DFT results

Formula  Symmetry  System  Method  Remark  Result  experimental value
ZnMg7O8  Cm  neutral V_O center (site 2 of 8), 32 atoms per supercell, pure elements as reference  PBEsol  -  formation enthalpy 5.4 eV  -
BiWSc2O8 (010)  Cmmm  film 3.4 angstroms in thickness  r2SCAN  -  mean density of states in a window of roughly ±0.2 eV centred on E_F 0.079 states/eV per atom  -
Ag5Cu6Al  Cm  neutral Ag-on-Cu antisite (site 1 of 6), 36-atom cell  HSE06  doubtful  mean density of states in a window of roughly ±0.4 eV centred on E_F 0.212 states/eV per atom  -
GaPt2Mg  P63/mmc  -  HISS  -  calculated E_gap 0.0 eV  -
Cu2TiTe3  P21/m  -  r²SCAN+D3(BJ)  -  volume 24 A^3/atom  Cu2TiTe3 (C2/m): volume 22.98 Å³/atom (diffraction)
CdPbSrO2Cl2  Cm  neutral Pb_Cd center, 28 atoms per supercell, pure elements as reference  MACE-MPA-0 (machine-learned potential)  -  formation enthalpy 0.5 eV  -
CuCo2Ti2  P4/mbm  -  PBEsol  -  calculated E_gap 0.0 eV  -
HgCd3Se2Te2  Amm2  -  r2SCAN  -  formation energy from the elements -0.5 eV atom⁻¹  -
EuHBr (100)  P4/nmm  film 4.1 angstroms in thickness  PBEsol+SOC  -  VBM depth below vacuum 3.1 eV  -
K2Po  Fm-3m  -  r2SCAN  -  conduction-band effective mass 0.27 m_0  -
Pb7S4Se3  P1  As_Se center (site 2 of 3), 1-in-6 replacement  PBEsol  doubtful  substitution energy E_sub 1.3 eV  -
Li2KAsBr6 (10-10)  R-3  film 7.7 angstroms in thickness  TASK  -  VBM depth below vacuum 6.8 eV  -
Al2YLa  P4/mmm  -  r2SCAN  -  mean density of states in a window of roughly ±0.4 eV centred on E_F 0.452 states/eV per atom  -
AlAgSe2 (101)  P42/m  film 17.2 angstroms in thickness  HSEsol  -  VBM depth below vacuum 6.6 eV  -
Ba5Sb4 (001)  Cmce  film 9.0 angstroms in thickness  r2SCAN  -  electron affinity 1.5 eV  -
UWC2  Pnma  (001) surface, 5.5 Å film  HSE06  -  calculated E_gap 0.0 eV  -
RhAsS  Pca21  Ir_Rh center, 1-in-8 replacement  r²SCAN+rVV10  doubtful: it includes the strain energy of another functional's geometry  substitution energy E_sub 0.1 eV  -
Al6PAsSb4  P1  -  HSE06  -  calculated largest gap near E_F 1.490 eV; calculated energy gap between occupied and unoccupied states 1.490 eV  -
NiCu2Al  R3m  (11-20) surface, 6.5 Å film  HISS  -  mean density of states in a window of roughly ±0.2 eV centred on E_F 0.247 states/eV per atom  -
In2Cu2PdPtZr2  P-4m2  Ni_Cu center (site 1 of 2), 1-in-8 replacement  r2SCAN  -  mean density of states in a window of roughly ±0.4 eV centred on E_F 0.429 states/eV per atom  -
CdMgTe2  Pmn21  neutral Mg_Cd center, supercell size: 32 atoms  HSE06  -  calculated largest gap near E_F 2.395 eV; calculated energy gap between occupied and unoccupied states 2.395 eV  -
CdCoOS  P4/nmm  -  PBEsol  -  bulk modulus B_0 93 GPa  -
Sb2S3  P-1  -  HSE06+D3  -  conduction-band effective mass 0.59 m_0  -
ZrLaSbO6  P312  N_O center, 5.56% N substitution  BLYP  -  net μ_spin per cell 1 Bohr magnetons; highest spin moment of any atom 0.743 Bohr magnetons  -